According to HSEsol, MgO has an orientation-averaged shear modulus G of 139 GPa, a Young's modulus of a randomly oriented polycrystal of 329 GPa, a polycrystalline Poisson's ratio ν of 0.184, an elastic constant C11 of 326 GPa, an elastic constant C12 of 97.4 GPa and an elastic constant C13 of 97.4 GPa. When it is measured, the shear modulus is 131 GPa, the Young's modulus is 310 GPa (ceramic, 298 K), the Poisson's ratio is 0.18 (cubic), the C11 is 286 GPa (periclase, single crystal, 298 K) and the C12 is 95.36 GPa.
According to vdW-DF2, FeOCl (space group Pmmn) (remark: in its own antiferromagnetic order) has a magnetic moment per atom of 0.00 μB per atom.
At the HSE06 level, Ga₅Ba₄LiSe₁₂ (space group P4̄2₁c) shows an enthalpy of formation of -1.40 eV/atom.
At the PBEsol level, HgCr2S4 (space group Fd-3m) shows an enthalpy of formation of -0.59 eV/atom.
At the HSEsol level, α-MnS (space group Fm-3m) shows a unit-cell edge length a of 5.151 Å. Experiment gives it a = 5.223 Å (rock salt).
At the LAK level, beta-MnB shows a magnetic moment per atom of 1.19 μB per atom. When it is measured, the saturation moment per atom is 0.96 μB (0 K).
According to revPBE, tetragonal spinel Mn₂ZnO₄ (remark: the highest polar mode's) has a transverse optical phonon frequency at the Γ point of 566 cm^-1.
At the PBE level, HfPtSn (space group F-43m) shows a cell volume per atom of 21.7 Å3/atom. Experimentally, it has a volume of 20.94 Å³/atom (diffraction).